Computed values

## tetragonal CoPt6Si (space group P4/mmm)
GGA-PBEsol results
net moment: 0.00 μB per atom

## orthorhombic NbTi3Si2Ge2 (space group Pmmm)
r²SCAN results
density: 5.837 g/cm³
mean distance to the nearest neighbour: 2.607 Å
lattice constant a: 3.638 Å
lattice constant b: 4.559 Å
lattice constant c: 7.512 Å
mean distance from the Nb site to its 12 nearest neighbours: 2.839 Å

## orthorhombic Fe2MnAs2O10 (space group Fddd)
PBE+U results
energy of formation: -1.52 eV per atom

## rhombohedral lithium bismuthate (space group R-3c)
SevenNet-0+D3(BJ) (machine-learned potential) results
remark: without LO-TO splitting
top optical phonon: 600 cm⁻¹

## orthorhombic Na4TiP2O9 (space group Cmme), +2% uniaxial deformation along [001], cell otherwise fixed
GGA-PBEsol results
remark: without LO-TO splitting
top optical phonon: 1144 cm⁻¹

## rhombohedral SnGe (space group R-3m), (0001) in-plane biaxial strain of +3%
GGA-PBEsol results
strain normal to the (0001) plane: -1.414 %

## LiF (space group Fm-3m)
DFT-LDA results
mean electronic relative permittivity: 2.114
long-wavelength refractive index (mean over directions): 1.454
birefringence (extraordinary less ordinary index): 0.000
measured: electronic permittivity = 1.92 (rock salt), refractive index = 1.39 (average index)

## orthorhombic HfZr3O8 (space group Pmm2), (100) in-plane biaxial strain of +1.6%
r²SCAN results
volume: 11.4 Å³ per atom

## trigonal lanthanum yttrium oxide (space group P3m1)
DFT-LDA results
lowest optical phonon at the zone centre (negative if imaginary): 124.5 cm⁻¹
mean electronic relative permittivity: 4.730
long-wavelength refractive index (mean over directions): 2.175
birefringence (extraordinary less ordinary index): -0.035

## face-centered cubic molybdenum
GGA-PBE results
remark: doubtful: the cell is unstable against strain in DFT
elastic constant C11: 114.0 GPa
elastic constant C12: 308.8 GPa
elastic constant C44: -13.97 GPa

## rhombohedral AgCu2Co2 (space group R3m)
DFT-LDA results
density of states within about 0.2 eV of the Fermi level: 1.020 states/eV per atom
spin polarisation near the Fermi level: -69.17 %
largest spin moment on one atom: 1.737 μB

## cubic RhCo (space group Fd-3m)
GGA-PBE results
density of states within about 0.4 eV of the Fermi level: 1.233 states/eV per atom
spin polarisation near the Fermi level: -31.58 %
largest spin moment on one atom: 1.859 μB

## cubic CaLi2 (space group Fd-3m), at p = 1.5 GPa
AM05 results
volume: 25.3 Å³ per atom
measured: CaLi2 (Fd-3m) at ambient pressure: volume = 28.94 Å³/atom (diffraction)

## WSeTe, two-dimensional crystal, -1.2% equibiaxial in-plane strain
r²SCAN results
electron affinity: 3.41 eV

## trigonal RbCoRe2O8 (space group P-3m1)
PBE+U results
calculated gap between filled and empty bands at the mesh's k-points, which can be wider than the band gap (0 if under 0.1 eV): 0.92 eV

## brannerite-type CdV2O6 (space group C2/m)
r²SCAN results
calculated smallest direct gap: 2.452 eV

## trigonal Co2NiSn6 (space group P-3m1)
GGA-PBEsol results
energy of formation: -0.18 eV per atom

## orthorhombic Mg14SnSb (space group Amm2), (001) in-plane biaxial strain of -1.2%
GGA-PBEsol results
longest distance from Sn to its first shell of neighbours: 3.358 Å
strain normal to the (001) plane: 0.767 %

## tetragonal SrZnSn2O6 (space group P4/mmm)
GGA-PBE results
density: 6.013 g/cm³
mean distance to the nearest neighbour: 2.190 Å
lattice constant a: 4.069 Å
lattice constant c: 8.112 Å
mean distance from the Zn site to its 12 nearest neighbours: 2.855 Å

## trigonal Mg3CdZn2S6 (space group P3m1)
GGA-PBE results
static permittivity: 8.2

## gold monochloride, two-dimensional crystal, +0.5% equibiaxial in-plane strain
SCAN results
ionization potential: 5.69 eV

## orthorhombic Mo3ReS8 (space group Imm2), (010) in-plane biaxial strain of -1.5%
PBE+D3(BJ) results
density of states within about 0.4 eV of the Fermi level: 0.230 states/eV per atom
energy relative to the unstrained cell: 5.882 meV/atom
mean in-plane stress, positive in tension: -3.650 GPa

## CdSnPSb (space group R3m)
PET-OMat-S (machine-learned potential) results
elastic constant C44: 10.20 GPa

## monoclinic Mo3ReS4Te4 (space group Pm)
GGA-PBEsol results
density of states within about 0.4 eV of the Fermi level: 0.350 states/eV per atom